{"formula": "Rb2TiCl4Br2", "sg": "I4/mmm", "case": "+2.4% biaxial strain in the (001) plane", "xc": "HSE06", "a-axis length [Å]": 7.496, "c [Å]": 10.18, "ρ_calc [g/cm³]": 3.023, "mean nearest-neighbour (NN) spacing [Å]": 2.678, "d_min(Cl–first shell) [Å]": 2.339, "longest center-to-vertex distance in the Cl coordination polyhedron [Å]": 2.339}
{"formula": "TaRhCoZn", "sg": "I-4m2", "case": "under 20 GPa pressure", "xc": "r2SCAN", "a-axis length [Å]": 3.908, "c [Å]": 6.610, "ρ_calc [g/cm³]": 13.43, "mean nearest-neighbour (NN) spacing [Å]": 2.559, "d_min(Rh–first shell) [Å]": 2.559, "longest center-to-vertex distance in the Rh coordination polyhedron [Å]": 2.763}
{"formula": "CoPdAg2In", "sg": "P3m1", "case": "+0.8% biaxial strain in the (0001) plane", "xc": "r2SCAN", "a-axis length [Å]": 4.320, "c [Å]": 5.687, "ρ_calc [g/cm³]": 8.960, "mean nearest-neighbour (NN) spacing [Å]": 2.685, "d_min(In–first shell) [Å]": 2.796, "longest center-to-vertex distance in the In coordination polyhedron [Å]": 3.174}
{"formula": "Al3P2Sb", "sg": "P3m1", "case": "[11-20] axis strained uniaxially by -0.8%", "xc": "r2SCAN", "a-axis length [Å]": 4.028, "c [Å]": 9.937, "ρ_calc [g/cm³]": 3.164, "mean nearest-neighbour (NN) spacing [Å]": 2.412, "d_min(Sb–first shell) [Å]": 2.565, "longest center-to-vertex distance in the Sb coordination polyhedron [Å]": 2.654}
{"formula": "2H-germanium", "observed": "Ge (P63/mmc): a = 3.986, c = 6.577 Å (nanostructure, synchrotron X-ray diffraction); Ge (α, Fd-3m): density 5.32 g/cm³", "xc": "r2SCAN", "a-axis length [Å]": 3.997, "c [Å]": 6.600, "ρ_calc [g/cm³]": 5.285, "mean nearest-neighbour (NN) spacing [Å]": 2.452}
{"formula": "CaWO4 (calcium tungstate)", "sg": "I4_1/a", "case": "[001] axis strained uniaxially by -1%", "observed": "unstrained CaWO4 (scheelite, I41/a): a = 5.243, c = 11.376 Å (single crystal, single-crystal X-ray diffraction), density 6 g/cm³ (specific gravity of mineral)", "xc": "r2SCAN", "a-axis length [Å]": 5.255, "c [Å]": 11.23, "ρ_calc [g/cm³]": 6.169, "mean nearest-neighbour (NN) spacing [Å]": 1.895, "d_min(Ca–first shell) [Å]": 2.423, "longest center-to-vertex distance in the Ca coordination polyhedron [Å]": 2.473}
{"formula": "cinnabar CdTe", "sg": "P3121", "observed": "CdTe (cubic, F-43m): density 5.86 g/cm³", "xc": "PBEsol", "a-axis length [Å]": 4.535, "c [Å]": 10.27, "ρ_calc [g/cm³]": 6.539, "mean nearest-neighbour (NN) spacing [Å]": 2.838}
{"formula": "TiZr2S2Se4", "sg": "C2/m", "case": "+2.25% biaxial strain parallel to (010)", "xc": "rVV10", "a-axis length [Å]": 13.95, "unit-cell edge length b [Å]": 3.686, "c [Å]": 9.009, "ρ_calc [g/cm³]": 4.533, "mean nearest-neighbour (NN) spacing [Å]": 2.599, "d_min(Zr–first shell) [Å]": 2.572}
{"formula": "SnSiO4", "sg": "I-4", "case": "+3% biaxial strain in the (001) plane", "xc": "HSE06", "a-axis length [Å]": 5.475, "c [Å]": 7.655, "ρ_calc [g/cm³]": 3.051, "mean nearest-neighbour (NN) spacing [Å]": 1.672, "d_min(O–first shell) [Å]": 1.622, "longest center-to-vertex distance in the O coordination polyhedron [Å]": 1.622}
{"formula": "CaCo2O6", "sg": "P-31m", "xc": "r2SCAN", "a-axis length [Å]": 4.807, "c [Å]": 5.030, "ρ_calc [g/cm³]": 4.189, "mean nearest-neighbour (NN) spacing [Å]": 1.878, "d_min(Co–first shell) [Å]": 1.819, "longest center-to-vertex distance in the Co coordination polyhedron [Å]": 1.819}
{"formula": "Pt2Pd2Zn", "sg": "Immm", "xc": "r2SCAN", "a-axis length [Å]": 2.778, "unit-cell edge length b [Å]": 3.856, "c [Å]": 13.78, "ρ_calc [g/cm³]": 15.04, "mean nearest-neighbour (NN) spacing [Å]": 2.708}
{"formula": "ZnCd2C3N6", "sg": "C2/m", "case": "+2% biaxial strain parallel to (010)", "xc": "r2SCAN", "a-axis length [Å]": 6.086, "unit-cell edge length b [Å]": 10.14, "c [Å]": 5.277, "ρ_calc [g/cm³]": 4.531, "mean nearest-neighbour (NN) spacing [Å]": 1.500, "d_min(Cd–first shell) [Å]": 2.365}
{"formula": "Zr5Zn", "sg": "P-62m", "xc": "PBEsol", "a-axis length [Å]": 5.354, "c [Å]": 5.062, "ρ_calc [g/cm³]": 6.892, "mean nearest-neighbour (NN) spacing [Å]": 3.014}
{"formula": "Ga2AlP2Sb", "sg": "P3m1", "case": "under 3 GPa pressure", "xc": "r2SCAN", "a-axis length [Å]": 3.968, "c [Å]": 9.748, "ρ_calc [g/cm³]": 4.375, "mean nearest-neighbour (NN) spacing [Å]": 2.380, "d_min(Ga–first shell) [Å]": 2.331, "longest center-to-vertex distance in the Ga coordination polyhedron [Å]": 2.606}
{"formula": "MgCdHg2Te4", "sg": "P-42m", "xc": "r2SCAN", "a-axis length [Å]": 6.553, "c [Å]": 6.519, "ρ_calc [g/cm³]": 6.219, "mean nearest-neighbour (NN) spacing [Å]": 2.817}
{"formula": "LaAuO2", "sg": "R-3m", "case": "under 4 GPa pressure", "xc": "r2SCAN", "a-axis length [Å]": 3.827, "c [Å]": 17.71, "ρ_calc [g/cm³]": 8.159, "mean nearest-neighbour (NN) spacing [Å]": 2.093, "d_min(La–first shell) [Å]": 2.411, "longest center-to-vertex distance in the La coordination polyhedron [Å]": 2.411}
{"formula": "GaAlAsSb", "sg": "P3m1", "xc": "r2SCAN", "a-axis length [Å]": 4.181, "c [Å]": 20.52, "ρ_calc [g/cm³]": 4.704, "mean nearest-neighbour (NN) spacing [Å]": 2.527}
{"formula": "wurtzite zinc selenide", "observed": "a = 4, c = 6.54 Å (hexagonal), density 5.26 g/cm³ (wurtzite, 300 K)", "xc": "r2SCAN", "a-axis length [Å]": 3.999, "c [Å]": 6.572, "ρ_calc [g/cm³]": 5.266, "mean nearest-neighbour (NN) spacing [Å]": 2.453, "average distance between Se and its 4 nearest neighbours [Å]": 2.454}
{"formula": "ZrHfNbN3", "sg": "P3m1", "case": "-0.75% biaxial strain parallel to (0001)", "xc": "r2SCAN", "a-axis length [Å]": 3.170, "c [Å]": 7.835, "ρ_calc [g/cm³]": 9.854, "mean nearest-neighbour (NN) spacing [Å]": 2.227, "d_min(Nb–first shell) [Å]": 2.223, "longest center-to-vertex distance in the Nb coordination polyhedron [Å]": 2.261}
{"formula": "K2CdSnS4", "sg": "C2", "case": "[010] axis strained uniaxially by -0.8%", "observed": "unstrained K2CdSnS4 (monoclinic): density 3.209 g/cm³ (calculated from lattice parameters, X-ray)", "xc": "r2SCAN", "a-axis length [Å]": 9.661, "unit-cell edge length b [Å]": 8.836, "c [Å]": 7.208, "ρ_calc [g/cm³]": 3.177, "mean nearest-neighbour (NN) spacing [Å]": 2.611, "d_min(K–first shell) [Å]": 3.042}
{"formula": "RbBa2TaO5", "sg": "Immm", "case": "-0.8% biaxial strain in the (010) plane", "xc": "r2SCAN", "a-axis length [Å]": 4.027, "unit-cell edge length b [Å]": 6.571, "c [Å]": 11.98, "ρ_calc [g/cm³]": 6.505, "mean nearest-neighbour (NN) spacing [Å]": 2.270, "d_min(Ba–first shell) [Å]": 2.633}
{"formula": "MnPd2PtO6", "sg": "Cmmm", "xc": "r2SCAN", "a-axis length [Å]": 7.130, "unit-cell edge length b [Å]": 9.926, "c [Å]": 3.174, "ρ_calc [g/cm³]": 8.262, "mean nearest-neighbour (NN) spacing [Å]": 2.006}
{"formula": "GeBiTe3", "sg": "R-3", "case": "[1-100] axis strained uniaxially by +4.5%", "xc": "r2SCAN+D3(BJ)", "a-axis length [Å]": 7.585, "c [Å]": 21.37, "ρ_calc [g/cm³]": 6.415, "mean nearest-neighbour (NN) spacing [Å]": 2.675, "d_min(Te–first shell) [Å]": 2.594, "longest center-to-vertex distance in the Te coordination polyhedron [Å]": 2.604}
{"formula": "CeSnO4", "sg": "P4/mmm", "case": "-4.5% biaxial strain parallel to (001)", "xc": "HSE06", "a-axis length [Å]": 3.537, "c [Å]": 5.381, "ρ_calc [g/cm³]": 7.962, "mean nearest-neighbour (NN) spacing [Å]": 2.186, "d_min(Ce–first shell) [Å]": 2.279, "longest center-to-vertex distance in the Ce coordination polyhedron [Å]": 2.279}